Calculated properties

When AlLaH6 [No. 166] (+1% (0001) biaxial strain) is calculated with GGA-PBEsol, the computed smallest direct gap is 2.903 eV.
When Ti2LaLiO6 [No. 121] (at 4.5 GPa) is calculated with LDA+U+SOC, the computed band gap is 2.58 eV.
When Sn5Se2Te3 [R-3m] (+2.4% uniaxial strain along [0001]) is calculated with PET-MAD-S 1.6 (machine-learned potential), the volume is 30.7 Å³ per atom.
When Mo7Ti [No. 12] (uniaxially strained by -3% along [001]) is calculated with GGA-PBEsol, the density of states within about 0.2 eV of the Fermi level is 0.513 states/eV per atom.
We ran GGA-PBE on AlInCdO4 [No. 74] and found that its lattice constant a is 6.095 Å, its lattice constant b is 6.434 Å, its lattice constant c is 8.977 Å, its density is 6.005 g/cm³, its mean distance to the nearest neighbour is 2.026 Å and its shortest distance from O to its first shell of neighbours is 1.938 Å.
We ran GGA-PBE on GaSc2N3 [Immm] and found that its volume is 11.0 Å³ per atom.
We ran GGA-PBEsol on ordered ZnS0.5Se0.5 [No. 115] (uniaxially strained by -1% along [100]) and found that its computed smallest direct gap is 1.513 eV.
When Zr2MnCoSe2 [R3m] (-1% biaxial strain in the (0001) plane) is calculated with MACE-MPA-0 (machine-learned potential), the volume is 17.0 Å³ per atom.
We ran PET-OMat-S (machine-learned potential) on Zn2CdPAs [No. 99] and found that its volume is 21.7 Å³ per atom.
When cubic perovskite FeRbF3 is calculated with GGA-PBEsol (remark: not the ground state), the largest spin moment on one atom is 3.545 μB. As measured, it has an ordered moment of 4.6 μB (for Fe).
We ran PET-OMat-S (machine-learned potential) on Co3Ni5Ge2Si2 [P3m1] (remark: without LO-TO splitting) and found that its highest zone-center phonon is 362 cm⁻¹.
We ran optB86b-vdW on PtCoNiSi6 [P3m1] (at 4.5 GPa) and found that its volume is 13.7 Å³ per atom.
We ran GGA-PBE on H2NiSeO5 [C2/c] and found that its computed band gap is 1.24 eV.
When NbWS4 [No. 187] (-0.5% (0001) biaxial strain) is calculated with PBE+D3(BJ), the density of states within about 0.2 eV of the Fermi level is 0.416 states/eV per atom, the energy relative to the unstrained cell is 0.923 meV/atom and the mean in-plane stress, positive in tension is -1.391 GPa.
When PdCuNaH4 [No. 119] is calculated with GGA-PBE (remark: doubtful), the density of states within about 0.2 eV of the Fermi level is 0.058 states/eV per atom.
We ran optB88-vdW on Sc2Te2ClI [No. 156] and found that its hole mass (harmonic mean over directions) is 0.658 m_e.
When β-Si3N4 [P63/m] is calculated with GGA-PBEsol, the lowest optical phonon at the zone centre (negative if imaginary) is 174.0 cm⁻¹, the mean electronic relative permittivity is 4.317, the long-wavelength refractive index (mean over directions) is 2.078 and the birefringence (extraordinary less ordinary index) is 0.019. In experiments on it, the electronic permittivity is 4 and the refractive index is 2.05 (β, at 589 nm, least principal value, depends strongly on additives or impurities).
When TiNbAlC [P-6m2] (+2% uniaxial strain along [0001]) is calculated with r²SCAN, the computed band gap is 0.00 eV.
When HfZrO4 [Cmmm] is calculated with GW (G0W0@LDA), the computed smallest direct gap is 5.439 eV.
When ordered Ge0.1Si0.9 [No. 119] (uniaxially strained by -0.8% along [100]) is calculated with SevenNet-l3i5 (machine-learned potential), the volume is 20.7 Å³ per atom.
We ran RPBE on AuRb [No. 221] (+1.5% (001) biaxial strain) and found that its computed band gap is 0.86 eV.
We ran r²SCAN on Sn2K [No. 227] (remark: doubtful) and found that its formation energy is -0.16 eV per atom.
When AgCrS2 [R3m] (-1% biaxial strain in the (0001) plane) is calculated with PET-OMat-S (machine-learned potential) (remark: without LO-TO splitting), the highest zone-center phonon is 369 cm⁻¹.
When CuSrSb [No. 216] is calculated with GGA-PBE (remark: doubtful: the gap is so narrow that the bands may be crossed or inverted), the computed band gap is 0.04 eV.
We ran PBE0+D3(BJ) on MgH2 [No. 74] (starting from the C2/m structure) and found that its computed band gap is 4.78 eV.
We ran GGA-PBEsol on Si2As3PO14 [P1] (-1% biaxial strain in the (001) plane) and found that its longest distance from Si to its first shell of neighbours is 1.824 Å and its strain normal to the (001) plane is 0.688 %.
When CrMoS4 [No. 187] (+1.2% (0001) biaxial strain) is calculated with LDA, the lowest optical phonon at the zone centre (negative if imaginary) is 41.42 cm⁻¹.
When calcite-type MgCO3 is calculated with r²SCAN, the computed smallest direct gap is 6.306 eV.
When SnSi2 [No. 156] ((0001) plane strained biaxially by -3.6%, remaining dimensions unchanged) is calculated with GGA-PBE, the density of states within about 0.4 eV of the Fermi level is 0.206 states/eV per atom and the mean in-plane stress, positive in tension is -6.295 GPa.
When Ta2O5 [Cmmm] (+1.6% biaxial strain in the (001) plane) is calculated with HSE06@PBE, the computed band gap is 3.98 eV. Experiment gives unstrained Ta2O5 (phase not stated) a band gap of 4.0 eV (approximate).
When Nb6SiAs [No. 200] is calculated with MACE-MPA-0 (machine-learned potential), the formation energy is -0.38 eV per atom.
We ran r2SCAN+rVV10 on WNbAsP3 [No. 8] (at 16 GPa) and found that its density of states within about 0.2 eV of the Fermi level is 0.339 states/eV per atom.